PBEsol predicts that HfTaCN in No. 156 (remark: without LO-TO splitting) has a highest Γ-point phonon frequency of 660 1/cm.

PBE gives cuprite Cu2O ((110) plane strained biaxially by +2.4%, remaining dimensions unchanged) (remark: without LO-TO splitting) a highest Γ-point phonon frequency of 563 1/cm. When unstrained Cu2O (cuprite, Pn-3m) is measured, the highest zone-centre phonon is 605 cm⁻¹ (single crystal, infrared reflectance with Kramers-Kronig transformation).

PET-OMAD-S (machine-learned potential) gives Tl4C2TeSe in R3m (remark: without LO-TO splitting) a highest Γ-point phonon frequency of 457 1/cm.

PBE+D3(BJ) gives 1T-NbSe2 in P-3m1 (-1% biaxial strain in the (0001) plane) (remark: without LO-TO splitting) a highest Γ-point phonon frequency of 315 1/cm.

LDA predicts that SnO in Pmn21 (remark: without LO-TO splitting) has a highest Γ-point phonon frequency of 473 1/cm.

PBE gives ZnSe in P63mc (on the lattice of ZnS) (remark: without LO-TO splitting) a highest Γ-point phonon frequency of 277 1/cm. In the lab, unstrained ZnSe (zinc blende, F-43m) shows a highest zone-centre phonon of 205 cm⁻¹ (powder, 300 K, Raman scattering).

PBEsol predicts that SnOS in No. 129 (remark: without LO-TO splitting) has a highest Γ-point phonon frequency of 599 1/cm.

MACE-MPA-0 (machine-learned potential) gives ScAlGa2O6 in R3 (remark: without LO-TO splitting) a highest Γ-point phonon frequency of 657 1/cm.

CHGNet 0.3.0 (machine-learned potential) gives CsCl-type AlRu (-3% (001) biaxial strain) (remark: without LO-TO splitting) a highest Γ-point phonon frequency of 179 1/cm.

PET-MAD-S 1.6 (machine-learned potential) predicts that RuSe2 in Pnnm (on the lattice of FeSe2) (remark: without LO-TO splitting) has a highest Γ-point phonon frequency of 338 1/cm.

MS2 gives a two-dimensional structure of MoSe2 (molybdenum selenide) (remark: without LO-TO splitting) a highest Γ-point phonon frequency of 361 1/cm.

PBEsol+D3 predicts that Cd2SSe in P4/mmm (+1.6% uniaxial strain along [001]) (remark: without LO-TO splitting) has a highest Γ-point phonon frequency of 204 1/cm.